[r²SCAN+rVV10] hexagonal rubidium platinum telluride (Rb2Pt3Te4) (P63/mmc): volume = 33.5 Å^3/atom
[r²SCAN] tetragonal europium yttrium fluoride (EuYF5) (P4/nbm): volume = 13.1 Å^3/atom
[r²SCAN] CoNi2CuAl2 (P-3m1): volume = 11.4 Å^3/atom
[r²SCAN+U+rVV10] MnScTiO4 (C2/c): volume = 11.9 Å^3/atom
[r²SCAN] tetragonal strontium copper nitride (SrCuN) (P42/mmc): volume = 17.3 Å^3/atom [experiment: SrCuN (Pnma): volume = 17.92 Å³/atom (diffraction)]
[r²SCAN] defect chalcopyrite CdGa2Se4: volume = 26.1 Å^3/atom [experiment: volume = 25.28 Å³/atom (diffraction)]
[PBE] cubic RbSiBO4 (F-43m): volume = 13.2 Å^3/atom
[r²SCAN] orthorhombic lithium zinc nitride (Li4ZnN2) (Immm), NM calculation: volume = 13.0 Å^3/atom
[PBE] Gd2FeB6 (Pmma): volume = 10.6 Å^3/atom
[r²SCAN] monoclinic potassium sodium yttrium fluoride (K2NaYF6) (P21/c): volume = 16.3 Å^3/atom
[r²SCAN+U] SrLa2Fe2O7 (P42/mnm): volume = 13.2 Å^3/atom
[r²SCAN] Ba3In2UO9 (P-3m1): volume = 15.5 Å^3/atom